Computed values

With PET-OMat-S (machine-learned potential), we obtain for Li4VO4 (I-4) (remark: without LO-TO splitting) a highest optical phonon frequency at Γ of 714 1/cm. With PBE, we obtain for TiRu (Pm-3m) (on the lattice of TiCo) (remark: without LO-TO splitting) a highest optical phonon frequency at Γ of 272 1/cm. With PBEsol, we obtain for In2GaPAs2 (Cm) (+2% biaxial strain in the (001) plane, other dimensions held) (remark: without LO-TO splitting) a highest optical phonon frequency at Γ of 319 1/cm. Calculations on a sheet of CrCl3 (-1.5% biaxial strain in its plane) with PBEsol (remark: without LO-TO splitting) yield a highest optical phonon frequency at Γ of 390 1/cm. With PBEsol, we obtain for HgZnTe2 (P-4m2) (remark: without LO-TO splitting) a highest optical phonon frequency at Γ of 173 1/cm. Calculations on Zn2AsF (R3m) with PBEsol (remark: without LO-TO splitting) yield a highest optical phonon frequency at Γ of 343 1/cm. Calculations on silicon (Si) (Ia-3) with r2SCAN (remark: without LO-TO splitting) yield a highest optical phonon frequency at Γ of 462 1/cm. In experiments on Si (diamond cubic, Fd-3m), the highest zone-centre phonon is 520 cm⁻¹ (single crystal, micro-Raman). With MACE-MPA-0 (machine-learned potential), we obtain for rutile germanium dioxide (+2.4% biaxial strain in the (001) plane, other dimensions held) (remark: without LO-TO splitting) a highest optical phonon frequency at Γ of 729 1/cm. Measurements on unstrained GeO2 (rutile-type, P42/mnm) find a highest zone-centre phonon of 873 cm⁻¹ (300 K, micro-Raman spectroscopy).